1. platinum digermanide (space group Pa3̄): r2SCAN average volume per atom 18.6 A^3/atom [observed: PtGe2 (Pnnm): volume = 17.39 Å³/atom (diffraction)]
2. niobia (space group C2), spin-paired calculation: r2SCAN average volume per atom 14.7 A^3/atom [observed: Nb2O5 (C2/c): volume = 11.91 Å³/atom (diffraction)]
3. Y₃Rh₃Ga₈ (space group Immm): r2SCAN average volume per atom 17.8 A^3/atom
4. rubidium molybdenyl iodate (space group Pna2₁): r2SCAN average volume per atom 16.4 A^3/atom
5. cubic K2TeBr6 (space group Fm-3m): r2SCAN+rVV10 average volume per atom 33.3 A^3/atom [observed: volume = 34.47 Å³/atom (diffraction)]
6. MgPd₅In₃Si (space group R3m): PBEsol average volume per atom 16.2 A^3/atom
7. Hg₃(SO₄)S₂ (space group R3m): rev-vdW-DF2 average volume per atom 23.9 A^3/atom
8. Mg₂InTe₂I₃ (space group P3m1): r2SCAN+rVV10 average volume per atom 34.4 A^3/atom
9. Sc2Hf2O7 (space group Amm2): r2SCAN average volume per atom 11.5 A^3/atom
10. Pb₂HoSbO₆ (space group P2₁/c): r2SCAN average volume per atom 14.3 A^3/atom
11. dipotassium ditelluride (space group P6̄2m): r2SCAN average volume per atom 43.1 A^3/atom [observed: volume = 43.66 Å³/atom (diffraction)]
12. potassium hexachloroniobate(V) (space group F4̄3m): r2SCAN+rVV10 average volume per atom 29.1 A^3/atom
13. Pb₂GaI₅ (space group P3m1): rev-vdW-DF2 average volume per atom 41.0 A^3/atom
14. ScAlCO (space group R3̄m): PBEsol average volume per atom 11.5 A^3/atom [observed: volume = 11.55 Å³/atom (293 K, diffraction)]
15. Hf3GeO8 (space group P2): r2SCAN average volume per atom 11.4 A^3/atom
16. LaThSi₂ (space group Cmcm): r2SCAN average volume per atom 25.1 A^3/atom
17. CuZnTeI (space group P3m1): PBE average volume per atom 29.1 A^3/atom
18. NbPtSn (space group P63mc): r2SCAN average volume per atom 18.1 A^3/atom
19. TlPb₃S₄ (space group Cmmm): r2SCAN average volume per atom 26.2 A^3/atom
20. ScPtSi (space group Pnma): r2SCAN average volume per atom 16.6 A^3/atom
21. CrNbN₂ (space group P6₃/mmc): r2SCAN average volume per atom 9.9 A^3/atom
22. K₂Cd₃Tl (space group R3̄m): r2SCAN average volume per atom 30.3 A^3/atom
23. K₃AgO₂ (space group Ibam): r2SCAN average volume per atom 20.4 A^3/atom [observed: K3AgO2 (P212121): volume = 21.24 Å³/atom (diffraction)]
24. RbAgTa₂O₆ (space group Fm3̄m): LDA average volume per atom 12.4 A^3/atom
25. boric oxide-II: PBEsol average volume per atom 7.5 A^3/atom [observed: B2O3 (P3121): volume = 9.05 Å³/atom (diffraction)]
26. Ho₃In (space group Pm3̄m): r2SCAN average volume per atom 27.8 A^3/atom
27. YBiTe (space group P4/nmm): rev-vdW-DF2 average volume per atom 29.6 A^3/atom
28. ZnPd(CN)₄ (space group P4₂/mcm): r2SCAN average volume per atom 19.4 A^3/atom
29. TlPbSCl (space group Cmc2₁): r2SCAN average volume per atom 29.1 A^3/atom
30. La₂Si₃B (space group Imm2): r2SCAN+rVV10 average volume per atom 19.4 A^3/atom
31. TlSH (space group P2₁/m): r2SCAN+rVV10 average volume per atom 20.6 A^3/atom
32. NaAlSiS₄ (space group I4̄): LDA average volume per atom 21.1 A^3/atom